formula	space group	lab value	method	result
BaLuInO4	Pnma	-	r2SCAN meta-GGA	binding energy of a hydrogen-like donor 33.77 meV; orbital radius of a hydrogen-like donor 13.3 Å; static permittivity that screens a point charge 15.8
hexagonal NaAlS2	#186	-	HSE06 hybrid DFT	theoretical band gap 1.55 eV
CsCl-type TmMg (100) surface	-	-	r2SCAN meta-GGA	surface energy 1.08 J/m²
tetragonal CaY2S3	#139	-	r2SCAN meta-GGA	surface energy of the lowest termination of the easiest face 0.48 J/m²; work function of the lowest termination of the easiest face 1.97 eV
threefold F beside Al in polar HfO2 at Δμ(O) = −3.3 eV	-	-	our DFT code (r2SCAN, Freysoldt)	optical depth of the first electron 0.904 eV; binding energy 0.540 eV
cubic NbIBr (100) surface	#216	-	r2SCAN meta-GGA	semilocal ionisation energy 4.58 eV; semilocal electron affinity 3.09 eV
triclinic PbSb2F14	#2	-	r2SCAN+rVV10	net moment 0.00 μB per atom
L21 Co2VSn	-	-	r2SCAN meta-GGA	density 8.95 g/cm³; energy above competing phases -2 meV/atom; cohesive energy 4.43 eV/atom; states at Fermi level 0.91 per eV per atom
GaSb grown at 550 °C with anion share 0.42, incorporating 20% GaAs and 10^15.3 germanium atoms per cm³	-	-	VASP (PBEsol)	log10 of the holes per cm³ 18.58; acceptor level 0.0139 eV; log10 of the compensating charge per cm³ 12.42; supersaturation -1.13 eV
orthorhombic CaZrO3	Pnma	volume = 12.87 Å³/atom (diffraction)	r2SCAN+rVV10	volume 12.8 Å³ per atom
Ti2Sb	I4/mmm	-	r2SCAN meta-GGA	density 6.31 g/cm³; energy above competing phases -29 meV/atom; cohesive energy 4.50 eV/atom; states at Fermi level 0.72 per eV per atom
0.6-µm-thick GaAs doped at 3×10¹⁶ cm⁻³	-	-	DFT (PBEsol)	energy above the binaries 0.0 meV per atom